Calculated properties

NiAu4Cu2 [I4/mmm, no. 139] by PBEsol -> volume per atom 15 Å3/atom
ScInS3 [P21/m, no. 11] by r²SCAN -> d_avg (S site to first-shell neighbours) 2.563 angstrom
Ba2HFCl2 [P-4m2, no. 115], on the lattice of Sr2HFCl2 by HSE06 -> calculated lowest direct bandgap 4.755 eV
ReOs7 [P-6m2, no. 187] by PBEsol -> volume per atom 14 Å3/atom
VNbO4 [Cmm2] by HSE06 -> largest local magnetic moment (spin contribution) 1.633 μB
Sc2Ag3 [I4/mmm, no. 139] by PBEsol (remark: without LO-TO splitting) -> highest-frequency Γ mode without LO–TO splitting 232 1/cm
Hf4Nb4MgIn [Cmmm, no. 65] by PET-OMat-S (machine-learned potential) (remark: without LO-TO splitting) -> highest-frequency Γ mode without LO–TO splitting 242 1/cm
PbAg2SiSTe3 [Cm, no. 8] by PBEsol -> calculated lowest direct bandgap 0.869 eV
ilmenite-type sodium manganese trichloride, +1.5% biaxial strain in the (11-20) plane by SevenNet-l3i5 (machine-learned potential) -> volume per atom 24 Å3/atom; vs expt.: unstrained NaMnCl3 (R-3): volume = 23.36 Å³/atom (diffraction)
NaMgCuSe2 [P2/c, no. 13] by r²SCAN -> formation energy per atom -1.0 eV atom⁻¹
Cs2SnCl5I [I4mm, no. 107], on the lattice of Cs2GeCl5I by PBEsol (remark: without LO-TO splitting) -> highest-frequency Γ mode without LO–TO splitting 293 1/cm
In3TaS4 [I-43m, no. 217] by LDA (remark: doubtful) -> hole eff. mass (directional harmonic avg.) 1.431 m₀